{"formula": "Ti3HfGe2", "sg": "No. 107", "xc": "DFT (PBEsol)", "B_0 [GPa]": 137}
{"formula": "Zn8SeTe7", "sg": "No. 156", "case": "biaxially strained by -1% in the (10-10) plane", "xc": "HSE06 hybrid DFT", "average volume per atom [Å³ per atom]": 27.9}
{"formula": "cubic perovskite HgCsCl3", "xc": "HSE06 hybrid DFT", "average volume per atom [Å³ per atom]": 30.5, "expt.": "volume 32.20 Å³/atom (diffraction)"}
{"formula": "SrZrPd2", "sg": "P4/mmm", "case": "-1.5% biaxial strain in the (001) plane, other dimensions held", "xc": "HSE06 hybrid DFT", "theoretical band gap [eV]": 0.00}
{"formula": "Si3Ge5", "sg": "No. 38", "xc": "mBEEF", "theoretical band gap [eV]": 0.67}
{"formula": "Au4Cr", "sg": "No. 12", "xc": "HISS", "theoretical band gap [eV]": 0.00}
{"formula": "In2ScN3", "sg": "No. 164", "case": "biaxially strained by -0.75% in the (0001) plane", "xc": "SevenNet-0 (machine-learned potential)", "strain-induced change in total energy [meV/atom]": 1.478, "average in-plane normal stress (+ tensile, − compressive) [GPa]": -2.529}
{"formula": "MgCuZnCdSe4", "sg": "I-4", "case": "at 6 GPa", "xc": "DFT (PBEsol)", "remark": "without LO-TO splitting", "highest phonon wavenumber at q = 0 (without LO–TO splitting) [cm^-1]": 322}
{"formula": "SrCu2O2", "sg": "I41/amd", "case": "+2% uniaxial strain along [001], other dimensions held", "xc": "PBEsol+D3", "theoretical band gap [eV]": 1.64, "expt.": "unstrained SrCu2O2 (I41/amd): band gap 3.3 eV (298 K)"}
{"formula": "AlCdRbBr6", "sg": "No. 149", "xc": "DFT (PBEsol)", "total (electronic + ionic) dielectric constant": 7.1}
{"formula": "SnScTe", "sg": "No. 129", "case": "biaxially strained by -0.5% in the (001) plane", "xc": "DFT (PBEsol)", "lowest q = 0 optical phonon frequency ν_opt (minus sign if imaginary) [cm^-1]": 37.86}
{"formula": "InPt2Al", "sg": "No. 25", "xc": "PET-OMat-S (machine-learned potential)", "remark": "without LO-TO splitting", "highest phonon wavenumber at q = 0 (without LO–TO splitting) [cm^-1]": 309}
{"formula": "GaAlAsSb", "sg": "P3m1", "xc": "DFT (PBEsol)", "elastic tensor component C44 [GPa]": 30.26, "Poisson's ratio (Voigt–Reuss–Hill average)": 0.264, "empirical-model Hv [GPa]": 5.093, "speed of sound (longitudinal, polycrystalline) [km s⁻¹]": 4.710, "transverse wave speed c_T in a polycrystalline solid [km s⁻¹]": 2.669, "Debye temperature from elastic constants [K]": 299.3}
{"formula": "TlInSe2O6F2", "sg": "Pm", "xc": "r²SCAN+D3(BJ)-ATM", "average volume per atom [Å³ per atom]": 15.4}
{"formula": "Au2RbCs3P2", "sg": "No. 6", "xc": "HSE06 hybrid DFT", "theoretical band gap [eV]": 1.34}
{"formula": "AlSiTe3", "sg": "No. 12", "case": "biaxially strained by +1% in the (001) plane", "xc": "GLLB-SC", "theoretical minimum direct energy gap [eV]": 2.245}
{"formula": "lithium tetraiodoaluminate", "sg": "No. 82", "case": "biaxially strained by -0.5% in the (100) plane", "xc": "HSE06 hybrid DFT", "remark": "without LO-TO splitting", "highest phonon wavenumber at q = 0 (without LO–TO splitting) [cm^-1]": 341}
{"formula": "NbHf2N2", "sg": "No. 166", "xc": "DFT (PBEsol)", "intrinsic resistivity at 300 K [μΩ·cm]": 38.3}
{"formula": "3R-MoSSe", "sg": "No. 160", "case": "under 4 GPa pressure", "xc": "GFN1-xTB (tight binding)", "remark": "doubtful: it relaxed to a cell whose proportions differ from the given one's by over 8%", "average volume per atom [Å³ per atom]": 17.6}
{"formula": "SnBa2OS3", "sg": "No. 71", "xc": "optB88-vdW", "directional harmonic mean hole mass ⟨1/m_h*⟩⁻¹ [m_0]": 0.644}
{"formula": "Zr2AuAs4", "sg": "P-4m2", "xc": "r2SCAN meta-GGA", "lowest q = 0 optical phonon frequency ν_opt (minus sign if imaginary) [cm^-1]": 48.17}
{"formula": "SnHgAgCuS4", "sg": "No. 82", "xc": "HSE06 hybrid DFT", "average volume per atom [Å³ per atom]": 23.1}
{"formula": "ZrHfN2", "sg": "No. 194", "xc": "PBEsol+SOC", "theoretical band gap [eV]": 0.00}
{"formula": "RbLi2YCl6", "sg": "R-3", "case": "+3.6% shear strain between [0001] and [1-100]", "xc": "HSE06 hybrid DFT", "mean nearest-neighbour distance [Å]": 2.617, "shortest bond length from Cl to its first coordination sphere [Å]": 2.531, "longest center-to-vertex distance in the Cl coordination polyhedron [Å]": 2.713}
{"formula": "orthorhombic tridymite (silicon dioxide)", "sg": "No. 20", "case": "under 3 GPa pressure", "xc": "DFT (PBEsol)", "remark": "without LO-TO splitting", "highest phonon wavenumber at q = 0 (without LO–TO splitting) [cm^-1]": 1246, "expt.": "SiO2 (P42/mnm) at ambient pressure: highest zone-centre phonon 966.2 cm⁻¹ (Raman)"}
{"formula": "NbTiGe", "sg": "No. 139", "xc": "DFT (PBEsol)", "orientation-averaged ρλ product [10⁻¹⁶ Ω m²]": 12.92, "ρλ perpendicular to the c-axis [10⁻¹⁶ Ω m²]": 11.50, "ρ_0 × λ (∥ c) [10⁻¹⁶ Ω m²]": 17.14, "total energy with respect to the P-62m structure [meV/atom]": 45.89, "Poisson's ratio (Voigt–Reuss–Hill average)": 0.369}
{"formula": "La3AgN3", "sg": "P4/mmm", "xc": "DFT (PBEsol)", "B_0 [GPa]": 120}
{"formula": "SnPb4Se5", "sg": "No. 12", "xc": "DFT (PBEsol)", "formation energy [eV/atom]": -0.52}
{"formula": "lanthanum sulfide iodide", "sg": "No. 166", "xc": "r²SCAN+rVV10", "average volume per atom [Å³ per atom]": 35.2}
{"formula": "Al3GaN3As", "sg": "No. 156", "xc": "PET-OMAD-S (machine-learned potential)", "average volume per atom [Å³ per atom]": 13.1}
{"formula": "niobium subcarbide", "sg": "No. 58", "xc": "r2SCAN meta-GGA", "N(E) within ~0.2 eV of E_F [states/eV per atom]": 0.395, "directionally averaged bare plasma frequency [eV]": 3.807, "orientation-averaged ρλ product [10⁻¹⁶ Ω m²]": 16.04, "total energy with respect to the P-3m1 structure [meV/atom]": 0.33}
{"formula": "Li2KRbSe2", "sg": "No. 99", "case": "biaxially strained by +1.5% in the (110) plane", "xc": "DFT-LDA", "average volume per atom [Å³ per atom]": 24.0}